Computed values

With PET-OMat-S (machine-learned potential), we obtain for Ni1 W1 in P4/mmm, #123 (-3.6% biaxial strain in the (001) plane, other dimensions held) a strain energy per atom of 65.26 meV/atom and a mean biaxial stress (tension positive) of -23.39 GPa.
With r2SCAN, we obtain for monoclinic hafnium dioxide (-2.25% biaxial strain in the (001) plane) a CBM effective mass of 1.41 mₑ.
Calculations on Cr1 S2 Se2 Ta1 in P3m1, #156 (-1.5% biaxial strain in the (0001) plane) with rev-vdW-DF2 yield an electronic density of states near the Fermi level (within about 0.2 eV) of 0.485 states/eV per atom, a strain energy per atom of 6.338 meV/atom and a mean biaxial stress (tension positive) of -3.547 GPa.
Calculations on CuAu-ordered copper indium disulfide (+2% uniaxial strain along [100]) with PBEsol yield a c-axis length of 5.375 Å, a mass density of 4.811 g/cm3, a mean NN distance of 2.341 Å, a minimum first-shell distance around Cu of 2.290 Å, a longest Cu–X distance (X = first-shell neighbor) of 2.298 Å and an average transverse strain of -0.659 %. As measured, unstrained CuInS2 (chalcopyrite, I-42d) has a density of 4.75 g/cm³. As measured, unstrained CuInS2 (P-4m2) has a = 3.932, c = 5.498 Å (single crystal, single-crystal X-ray diffraction).
Calculations on HfTe in P-6m2 with PBEsol yield an electronic density of states near the Fermi level (within about 0.2 eV) of 0.125 states/eV per atom.
With LDA, we obtain for ordered BaTiSe1.5Te1.5 in P-6m2, #187 (at 2 GPa) (remark: doubtful) an electronic density of states near the Fermi level (within about 0.2 eV) of 0.435 states/eV per atom.
With SevenNet-0 (machine-learned potential), we obtain for ordered Mg0.5Zn0.5SnO3 in R3, #146 a lowest q = 0 optical phonon frequency ν_opt (minus sign if imaginary) of 117.3 cm-1.
Calculations on Co2 Rh1 Ta1 in P4/mmm, #123 with SevenNet-0 (machine-learned potential) yield a stiffness matrix element C44 of 60.03 GPa, a Poisson's ratio (Voigt–Reuss–Hill average) of 0.388, a longitudinal acoustic velocity (polycrystalline average) of 4.816 km s⁻¹, a S-wave velocity of the polycrystalline material of 2.060 km s⁻¹ and an elastic Debye temperature θ_D of 293.9 K.
Calculations on La2YAl3O9 in Cmmm with WC yield a computed E_g (direct) of 3.418 eV.
Calculations on Li7 O6 Ta1 in R3, #146 with PBEsol yield an a-axis length of 5.532 Å, a c-axis length of 14.56 Å, a mass density of 4.204 g/cm3 and a mean NN distance of 1.919 Å.
With r2SCAN, we obtain for CdAl4O7 in C2/c (+2.4% uniaxial strain along [100], other dimensions held) a mean NN distance of 1.801 Å, a minimum first-shell distance around Al of 1.738 Å and a longest Al–X distance (X = first-shell neighbor) of 1.817 Å.
With PBE+D3(BJ), we obtain for ordered GeS1.25Se0.75 in P3m1, #156 an E_form of -0.28 eV/atom.
With SCAN, we obtain for K3ScI6 in Fm-3m a computed E_g (direct) of 2.745 eV.
Calculations on C1 Hg1 Ni3 in Pm-3m, #221 with PET-OMat-S (machine-learned potential) yield a bulk modulus B of 190 GPa.
With PBEsol, we obtain for cubic lanthanum(III) oxide (+0.8% biaxial strain in the (111) plane) (remark: without LO-TO splitting) a highest-frequency Γ mode without LO–TO splitting of 505 cm-1. Experiment gives unstrained La2O3 (P-3m1) a highest zone-centre phonon of 408 cm⁻¹ (single crystal, Raman spectroscopy).
Calculations on NbGeSiO6 in P2 with r2SCAN yield a mass density of 3.122 g/cm3, a mean NN distance of 1.687 Å, an a-axis length of 4.814 Å, a cell parameter along the b axis of 6.394 Å, a c-axis length of 5.494 Å and a β (conventional cell) of 114.4 degrees.
Calculations on Li2Pd3SC8 in R-3m with r2SCAN yield an electronic density of states near the Fermi level (within about 0.4 eV) of 0.521 states/eV per atom.
With PBEsol, we obtain for Si3C2Ge in P3m1 a cell volume per atom of 12.9 Å^3/atom.
Calculations on KNaBr2 in P-3m1 with r2SCAN yield a computed E_g (direct) of 4.897 eV.
With PBE, we obtain for strontium boride (SrB6) in Pm-3m, #221 a longitudinal acoustic velocity (polycrystalline average) of 9.283 km s⁻¹, a S-wave velocity of the polycrystalline material of 5.685 km s⁻¹ and an elastic Debye temperature θ_D of 851.4 K. As measured, it has a Debye temperature of 889 K.
With PBEsol, we obtain for Nb1 O4 V1 in P21, #4 (+1% uniaxial strain along [100]) a total magnetic moment per atom of 0.33 μB/atom.
With PBE, we obtain for Al4 Cu1 Ir1 Ru2 in Pmmm, #47 a longest Cu–X distance (X = first-shell neighbor) of 3.046 Å.
Calculations on Al2 Mn1 Pt4 Ru1 in R-3m, #166 with PET-OMat-S (machine-learned potential) yield an E_form of -0.48 eV/atom.
With r2SCAN, we obtain for Ge1 Ni1 Pt3 Si3 in Pm, #6 (+2% uniaxial strain along [001]) a longest Ge–X distance (X = first-shell neighbor) of 2.681 Å and an average transverse strain of -0.629 %.